crystal; symmetry; case; expt.; method; result
tetragonal HfO2; P4_2/nmc; -; HfO2 (amorphous): band gap = 5.7 eV (electron energy loss spectroscopy); WC; calculated bandgap 4.55 eV
orthorhombic Ag3W4; Fmm2; uniaxially strained by -4.5% along [001], zero transverse strain; -; r²SCAN; "electronic density of states near the Fermi level (within about 0.2 eV) 0.541 states/eV per atom; uniaxial stress (+ tensile, − compressive) -15.84 GPa"
wurtzite FLi; -; -; FLi (Fm-3m): volume = 8.17 Å³/atom (diffraction); CHGNet 0.3.0 (machine-learned potential); volume 10.6 Å3/atom
monoclinic Al2GaInN4; Pm; +0.75% equibiaxial strain in (010); -; HSE06@PBE; calculated smallest direct gap 2.754 eV
tetragonal Al2BSb3; I-4m2; -; -; r²SCAN; volume 25.6 Å3/atom
monoclinic Nb2O8TaV; Pm; -; -; PBEsol; "electronic density of states near the Fermi level (within about 0.4 eV) 0.486 states/eV per atom; spin polarisation in the vicinity of the Fermi level 34.68 %; maximum local spin moment 1.772 μ_B"
CoPd; P-6m2; +1.5% uniaxial strain along [0001], other dimensions held; -; PBEsol; "mean nearest-neighbor separation 2.619 Å; minimum first-shell coordination distance d_min of Pd 2.619 Å; longest Pd bond length in the first coordination shell 2.653 Å"
cubic Al4HgMgO8; F-43m; -; -; PBEsol; "crystal density 5.340 g cm⁻³; mean nearest-neighbor separation 1.950 Å; cell parameter a 8.307 Å; ⟨d_NN⟩ (Hg site, 4-fold coordination) 2.114 Å"
MoSSe; -; sheet; -; PBE; ionisation energy 5.59 eV
tetragonal Al2Ga3InN6; P-4m2; +1.5% equibiaxial strain in (001); -; r²SCAN; ⟨ε_∞⟩ 5.591
BiSbTe3; -; sheet, +2% biaxial strain in its plane; -; HSE06@PBE; calculated bandgap 1.00 eV
hexagonal Co6TaW; P-6m2; +0.75% equibiaxial strain in (0001); -; LDA; volume 11.2 Å3/atom